DFT results

* ZnCo (P-6m2, no. 187), ε<sub>biax</sub> = +2.25% in the (0001) plane: PBEsol (remark: without LO-TO splitting) highest optical phonon frequency at Γ 286 1/cm
* Al<sub>3</sub>YLa<sub>2</sub>O<sub>9</sub> (P-3m1, no. 164), +0.8% strain applied along the [11-20] axis: r²SCAN+D3(BJ)-ATM computed band gap 3.71 eV
* CdNiY<sub>2</sub>Mg (Cmmm, no. 65): optB86b-vdW cell volume per atom 22.9 Å3/atom
* Co (Fm-3m): revPBE magnetic moment 1.65 Bohr magnetons per atom [lab value: saturation moment per atom 1.7 μB (close-packed cubic)]
* 1T-tantalum diselenide (P-3m1, no. 164), ε<sub>biax</sub> = -1.5% in the (0001) plane: rev-vdW-DF2 cell volume per atom 21.9 Å3/atom [lab value: unstrained TaSe2 (P63/mmc): volume 21.75 Å³/atom (diffraction)]
* WRb<sub>2</sub>Cl<sub>6</sub> (Fm-3m, no. 225): r2SCAN frequency of the lowest Γ-point optical mode (negative values denote imaginary frequencies) 53.23 1/cm
* Al<sub>2</sub>B<sub>2</sub>N<sub>3</sub>P (P3m1, no. 156): PBEsol D<sub>calc</sub> 3.143 g cm⁻³, mean distance to the closest neighbouring atom 1.702 Å, lattice parameter a 3.022 Å, lattice parameter c 9.923 Å, average distance from the Al site to its first coordination shell 1.862 Å
* Pb2SrIrO6 (Fm-3m): PBEsol N(E) within ~0.2 eV of E<sub>F</sub> 0.568 states/eV per atom
* B4 zinc oxide: revPBE+D3(BJ) cell volume per atom 12.2 Å3/atom [lab value: volume 11.80 Å³/atom (diffraction)]
* Ga4Se3S (P3m1): GW (G0W0@PBE) computed band gap 1.81 eV
* ordered Mg<sub>0.25</sub>Zn<sub>0.75</sub>Se (P3m1, no. 156): SevenNet-l3i5 (machine-learned potential) (remark: without LO-TO splitting) highest optical phonon frequency at Γ 293 1/cm
* titanium monosilicide (Cmmm, no. 65): PBEsol formation energy from the elements -0.62 eV atom⁻¹ [lab value: TiSi (Pnma): formation enthalpy -39.2 kcal/mol, or -0.85 eV/atom (298 K)]
* AlScYN<sub>3</sub> (P3m1, no. 156): PET-OMat-S (machine-learned potential) frequency of the lowest Γ-point optical mode (negative values denote imaginary frequencies) 139.1 1/cm
* ordered In<sub>0.5</sub>Ga<sub>0.5</sub>P (P3m1, no. 156), -3% strain applied along the [1-100] axis: PBEsol computed band gap 0.43 eV [lab value: In0.5Ga0.5P (phase not stated): band gap 1.83 eV (p-type)]
* ordered Ba<sub>0.5</sub>Sr<sub>0.5</sub>ZrO<sub>3</sub> (Fm-3m, no. 225), at a pressure of 8 GPa: rigid-ion Morse (force field) cell volume per atom 14.0 Å3/atom
* ordered SrHf<sub>0.5</sub>Ti<sub>0.5</sub>O<sub>3</sub> (P4/mmm, no. 123): LDA cell volume per atom 12.5 Å3/atom
* PbTaSe<sub>2</sub> (P-6m2, no. 187), at a pressure of 1 GPa: r2SCAN cell volume per atom 24.2 Å3/atom [lab value: PbTaSe2 (P-6m2) at ambient pressure: volume 23.96 Å³/atom (diffraction)]
* FeMnGe<sub>4</sub> (I422, no. 97), ε<sub>biax</sub> = -2% in the (100) plane: PBE N(E) within ~0.2 eV of E<sub>F</sub> 0.486 states/eV per atom, spin polarisation near the Fermi level -24.71 %, maximum atom-resolved spin moment 1.514 Bohr magnetons
* ordered SnS<sub>1.5</sub>Se<sub>0.5</sub> (P3m1, no. 156), at a pressure of 1.5 GPa: r²SCAN+D3(BJ) computed min. direct gap 1.284 eV
* Pd<sub>2</sub>Pt<sub>4</sub>GeSi<sub>2</sub> (Immm, no. 71), +1.5% strain applied along the [010] axis: PBEsol N(E) within ~0.2 eV of E<sub>F</sub> 0.300 states/eV per atom, energy difference ΔE with respect to the unstrained lattice 1.373 meV/atom, uniaxial normal stress (compression negative) 1.919 GPa
* ordered W<sub>0.5</sub>Mo<sub>0.5</sub>S<sub>2</sub>, freestanding sheet, +2% in-plane uniaxial strain perpendicular to the shortest lattice vector, other dimensions fixed: vdW-DF-cx computed band gap 1.45 eV
* AlCuAg<sub>2</sub> (P4/mmm, no. 123), at a pressure of 4 GPa: PBEsol relative change in volume ΔV/V<sub>0</sub> -2.852 %
* K2Na2H4SeS3 (Cm): PBE cell volume per atom 22.0 Å3/atom
* Ni<sub>3</sub>CoFe<sub>3</sub> (Cm, no. 8): LDA computed band gap 0.00 eV